CuAg2 [P4/nmm] / LDA (remark: doubtful: it includes the strain energy of another functional's geometry) / ΔE_f: 0.06 eV atom⁻¹
alpha-Al8Cr5 / MACE-MPA-0 (machine-learned potential) / ΔE_f: -0.06 eV atom⁻¹ [experimental value: formation enthalpy -197 kJ/mol (γ2)]
Ti5Hf3C2N4 [P1] / r2SCAN+rVV10+SOC (remark: doubtful: it includes the strain energy of another functional's geometry) / ΔE_f: -1.46 eV atom⁻¹
Ti4HfS4Se6 [P3m1] / r2SCAN-L (remark: doubtful: it includes the strain energy of another functional's geometry) / ΔE_f: -1.36 eV atom⁻¹
Cu2Mg [P63/mmc] / MS-PBEl (remark: doubtful: it includes the strain energy of another functional's geometry) / ΔE_f: -0.15 eV atom⁻¹ [experimental value: Cu2Mg (Fd-3m): formation enthalpy -33.55 kJ/mol (calorimetry)]
Mn2LiNaCl6 [R3] / PBEsol / ΔE_f: -1.37 eV atom⁻¹
GaCuZnBeS4 [I-4] / HSE06 / ΔE_f: -0.88 eV atom⁻¹
YCuSi [P63/mmc] / HSE06 (remark: doubtful: it includes the strain energy of another functional's geometry) / ΔE_f: -0.75 eV atom⁻¹
V5Nb5TiTa [P2/m] / r2SCAN / ΔE_f: 0.08 eV atom⁻¹
U2ReAl3 [P63/mmc] / PBEsol / ΔE_f: -0.09 eV atom⁻¹
Rh5IrW2 [Amm2] / HSE06 / ΔE_f: -0.37 eV atom⁻¹
PtAs [P63/mmc] / r2SCAN / ΔE_f: -0.27 eV atom⁻¹